compound & symmetry & case & lab value & theory & V/N [Å3/atom] \\
\hline
Sn2S3Te & R-3m & +2% uniaxial strain along [11-20] & - & GGA-PBEsol & 25.7 \\
ZrSi3C2Ge2 & Cmm2 & at 5 GPa & - & PET-OMat-S (machine-learned potential) & 15.8 \\
Ti5TaC4Si2 & P-3m1, #164 & - & - & DFT-LDA & 11.7 \\
zinc-blende CdSe & - & - & CdSe (P63mc): volume 28.05 Å³/atom (diffraction) & LAK & 30.5 \\
BiNaS2 & R-3m, #166 & (0001) biaxial strain, ε = +0.75% & - & GGA-PBE & 24.6 \\
Co3Ni2Si10 & Immm & -1.2% uniaxial strain along [100] & - & GGA-PBE & 12.9 \\
Pb3ZnTe4 & R-3m & - & - & GFN1-xTB (tight binding) & 28.7 \\
GaSe & P63/mmc, #194 & relaxed from the NiAs structure type & GaSe (P-6m2): volume 24.14 Å³/atom (diffraction) & DFT-LDA & 19.7 \\
GaB4N3P2 & R3m, #160 & (0001) biaxial strain, ε = +2% & - & PET-OMAD-S (machine-learned potential) & 9.6 \\
ordered Cd0.5Zn0.5O & R3m, #160 & - & - & PBE+D4 & 14.3 \\
ordered Bi2S1.5Te1.5 & R3m, #160 & - & - & PBE+D3(BJ) & 29.2 \\
Co3Fe & C2/m & - & - & PET-OMat-S (machine-learned potential) & 11.1 \\
OsMnVHf & F-43m, #216 & - & - & SevenNet-0 (machine-learned potential) & 14.9 \\
MnNbSi & P-62m, #189 & - & volume 14.07 Å³/atom (diffraction) & GGA-PBE & 13.8 \\
Ta2O5 & I4/mmm & - & Ta2O5 (Pmmm): volume 12.73 Å³/atom (diffraction) & SevenNet-0 (machine-learned potential) & 19.3 \\
WTaC2 & P4/mmm, #123 & - & - & PW91 & 10.8 \\
WHfN2 & P4/mmm, #123 & - & - & PET-OMat-S (machine-learned potential) & 11.0 \\
ordered Mg0.8Zn0.2O & R-3m, #166 & (10-10) biaxial strain, ε = +1.5% & - & rigid-ion Morse (force field) & 9.6 \\
ordered Cd0.5Mg1.5SnO4 & Imm2, #44 & - & - & GGA-PBEsol & 12.2 \\
tetragonal ZrO2 & - & (001) biaxial strain, ε = +2.4% & unstrained ZrO2 (P42/nmc): volume 11.13 Å³/atom (diffraction) & CHGNet 0.3.0 (machine-learned potential) & 12.1 \\
Ni2BeO4 & Fd-3m, #227 & - & - & PBE+U & 8.8 \\
GeSi5C5Sn & R3, #146 & (0001) biaxial strain, ε = -1% & - & MS2 & 12.3 \\
Ti4Co7Ge3Si3 & R3m & at 8 GPa & - & GGA-PBEsol & 11.9 \\
ordered Zr0.6Ti0.4N & C2/m, #12 & - & - & SevenNet-0 (machine-learned potential) & 11.3 \\